Simulation summary

hexagonal mercury monoxide in P3$_{1}$21
functional: r²SCAN+rVV10
calculated band gap: 1.57 eV
expt.: HgO (Pnma): band gap 1.9 eV (powder)

LiCa$_{3}$RuO$_{6}$ in R$\bar{3}$c
functional: r²SCAN
largest atomic moment: 1.54 μB
magnetisation: 0.00 T
lead of parallel spins over the best other order: -38 meV per magnetic atom

SrCaF$_{4}$ in R$\bar{3}$m, gap: HSE06, wavelength: 589, thickness: 500
functional: an independent-particle absorption spectrum (r²SCAN, shifted to HSE06's gap)
Abbe number: 105.9

Sc$_{4}$Ta$_{3}$N$_{5}$ in P$\bar{3}$m1
functional: r²SCAN
net magnetic moment: 0.00 μB per atom

CsAgCl2 in Pa-3
functional: HSE
calculated least direct gap: 4.86 eV

V$_{3}$Be in Pm$\bar{3}$n
functional: r²SCAN
volume: 12.2 Å³ per atom

nickel monohydride (NiH) in Pm$\bar{3}$m
functional: GGA-PBE
density: 6.77 g/cm³
energy above competing phases: 76 meV/atom
cohesive energy: 3.47 eV/atom
states at Fermi level: 0.59 per eV per atom

InMoF$_{6}$ in R$\bar{3}$
functional: r²SCAN
density: 4.69 g/cm³
energy above competing phases: 7 meV/atom
cohesive energy: 4.36 eV/atom

Na$_{2}$NiIO$_{6}$ in C2
functional: r²SCAN+U
volume: 12.2 Å³ per atom

BaPtS in Pnma
functional: GGA-PBE
formation energy: -1.24 eV per atom

LiBrO$_{3}$ in Pnma
functional: HSE
calculated least direct gap: 6.07 eV

disodium tin hexahydroxide (Na$_{2}$Sn(OH)$_{6}$) in R$\bar{3}$
functional: r²SCAN+rVV10
formation energy: -1.46 eV per atom

InSnBr$_{3}$ in Cmcm
functional: r²SCAN+rVV10
net magnetic moment: 0.00 μB per atom

BaLu$_{2}$ZnO$_{5}$ in Pnma
functional: HSE
volume: 13.3 Å³ per atom

NdMnWO6 in P21
functional: r²SCAN+U
formation energy: -2.64 eV per atom

Yb$_{4}$Sb$_{2}$O in I4/mmm, U: 5, valence: 2
functional: r²SCAN+U, with Yb²⁺ and U = 5 eV
position of the highest filled 4f level by r2SCAN+U: -0.9 eV

cubic rubidium lead trichloride
functional: r²SCAN
bulk modulus: 24 GPa

AgMnCl$_{3}$ in C2/m
functional: r²SCAN+U+rVV10
formation energy: -1.19 eV per atom

EuAu in Cmcm
functional: r²SCAN
formation energy: -0.87 eV per atom

Ni$_{2}$MnI$_{2}$ in P$\bar{3}$m1
functional: r²SCAN+rVV10
net magnetic moment: 0.00 μB per atom

CuAlSi$_{2}$N$_{4}$ in I$\bar{4}$
functional: r²SCANh
formation energy: -1.10 eV per atom

Cs2AgF in R-3m
functional: r²SCAN
net magnetic moment: 0.00 μB per atom

Li5Mg4SiAs3 in P-43m
functional: HSE
calculated band gap: 1.04 eV

Rb$_{2}$ThCl$_{6}$ in Fm$\bar{3}$m
functional: HSE
calculated band gap: 6.37 eV

Mo2C in P-3m1
functional: GGA-PBE
calculated band gap: 0.00 eV
expt.: Mo2C (phase not stated): band gap 0 eV (a metal, no gap)

K$_{4}$(CO$_{3}$)(O$_{2}$) in P$\bar{1}$
functional: r²SCAN
calculated least direct gap: 2.75 eV

divanadium trioxide (V$_{2}$O$_{3}$) in C2/m
functional: r²SCAN
net magnetic moment: 0.00 μB per atom

Mg$_{3}$IBr$_{5}$ in P31m
functional: HSE
calculated least direct gap: 5.31 eV

SrMgAsF in P4/nmm
functional: r²SCAN
formation energy: -2.30 eV per atom

NiZrF$_{6}$ in R$\bar{3}$
functional: r²SCAN+U
net magnetic moment: 0.00 μB per atom

BaCu$_{2}$S$_{2}$ in P$\bar{3}$m1
functional: r²SCAN
net magnetic moment: 0.00 μB per atom

PtTiO$_{4}$ in Imma
functional: HSE
formation energy: -1.68 eV per atom